With WC+SOC, we obtain for delta′-niobium mononitride [P63/mmc, #194] (+0.75% uniaxial strain along [1-100]) a mean density of states in a window of roughly ±0.2 eV centred on EF of 0.212 states/eV per atom and a mean Fermi velocity ⟨vF⟩ of 4.455 10⁵ m/s.

Calculations on B5N3PAs [Imm2] with GFN1-xTB (tight binding) yield a K0 of 260 GPa.

Calculations on Tl2Li3I5 [C2/m, #12] with MACE-MPA-0 (machine-learned potential) yield a cell volume per atom of 35.8 Å³ per atom.

With MACE-MPA-0 (machine-learned potential), we obtain for Ca3AlO [Pm-3m] a formation enthalpy of -1.34 eV atom⁻¹.

With DFT-PBEsol, we obtain for ScAuS2 [R3m, #160] a harmonic average of the effective mass of holes over crystal directions of 0.379 m₀.

With revTPSS, we obtain for Rb3OI [Pm-3m, #221] a harmonic average of the effective mass of holes over crystal directions of 1.121 m₀.

Calculations on ScTe [P4/nmm] with r²SCAN+SOC yield a mean density of states in a window of roughly ±0.2 eV centred on EF of 0.610 states/eV per atom, a mean Fermi velocity ⟨vF⟩ of 3.834 10⁵ m/s and an energy relative to the NiAs-type phase of 60.16 meV/atom.

Calculations on InGaNAs [R3m, #160] with DFT (LDA) yield a cell volume per atom of 18.6 Å³ per atom.

Calculations on BeZn3TeS3 [Cm, #8] with DFT-PBEsol yield a static k value of 9.6.

Calculations on MnFe2Si3 [Cmmm, #65] with PET-OMat-S (machine-learned potential) yield a min. optical phonon freq. at Γ (imag. as negative) of 177.7 cm-1.

Calculations on In3GaAl2Sb6 [Cm] with DFT (r2SCAN) yield a harmonic average of the effective mass of holes over crystal directions of 0.084 m₀, a max. Γ phonon freq. (computed cell) of 307.8 cm-1 and an enthalpy of mixing ΔH_mix from the Cm end members Ga2AlSb3 and In2AlSb3 of 0.069 meV/atom.

With DFT (LDA), we obtain for zinc-blende ZnS (+4.5% shear strain between [110] and [001]) a calculated lowest direct bandgap of 1.758 eV. As measured, ZnS (sphalerite, F-43m) has a band gap of 3.8 eV (p-type).

Calculations on ordered Li0.5Na0.5Cl [I-42d, #122] with AM05+SOC yield a calculated bandgap energy of 5.30 eV.

Calculations on T′-La2CuO4 [I4/mmm] (+3% biaxial strain in the (110) plane) with PET-MAD-S 1.6 (machine-learned potential) yield a cell volume per atom of 14.9 Å³ per atom. In experiments on unstrained La2CuO4 (Cmce), the volume is 13.58 Å³/atom (diffraction).

With r²SCAN+D3(BJ), we obtain for Ba2CuO2F2 [I4/mmm, #139] a formation enthalpy of -2.87 eV atom⁻¹.

With DFT (r2SCAN), we obtain for CSi9 [I-4, #82] (remark: without LO-TO splitting) a highest-frequency Γ mode without LO–TO splitting of 688 cm-1.

Calculations on BeLiVO4 [I-4, #82] with DFT-PBEsol yield a calculated lowest direct bandgap of 3.652 eV.

Calculations on CaAg2Cu4 [I4/mmm, #139] with DFT (r2SCAN) yield a ρ_calc of 7.532 g cm⁻³, an average nearest-neighbor distance of 2.550 Å, a length of lattice vector a of 6.519 Å, a length of lattice vector c of 5.292 Å and a mean Ag-site bond distance (CN = 10) of 2.708 Å.

With DFT (LDA), we obtain for ordered Cd0.5Zn0.5SiSb0.5P1.5 [P1, #1] (at 8 GPa) a min. optical phonon freq. at Γ (imag. as negative) of 51.61 cm-1.

With HISS, we obtain for ordered InGaGeTe2.5Se0.5 [Amm2, #38] a cell volume per atom of 27.3 Å³ per atom.

Calculations on rock-salt magnesium selenide [Fm-3m, #225] (-4.5% uniaxial strain along [111], other dimensions held) with hybrid DFT (HSE06) yield a calculated bandgap energy of 2.40 eV. Experiment gives unstrained MgSe (zinc blende, F-43m) a band gap of 4.05 eV (300 K).

Calculations on Mo3Rh2Pt [P3m1, #156] with DFT-PBEsol yield a mean density of states in a window of roughly ±0.2 eV centred on EF of 1.043 states/eV per atom, an unscreened plasma energy averaged over polarisation directions of 5.951 eV, an ωp (basal plane) of 6.840 eV, a Drude plasma frequency for light polarized along c of 3.557 eV, a directionally averaged resistivity–mean free path product of 6.280 10⁻¹⁶ Ω m² and a ρλ perpendicular to the c-axis of 4.859 10⁻¹⁶ Ω m².

Calculations on ordered In0.5Ga0.25Al0.25As0.75P0.25 [Cm, #8] (+2% biaxial strain in the (001) plane) with PBEsol+D3(BJ) yield a calculated bandgap energy of 0.38 eV.

Calculations on ordered HfSn0.5Si0.5O4 [I-4m2, #119] with MACE-MPA-0 (machine-learned potential) yield a formation enthalpy of -2.91 eV atom⁻¹.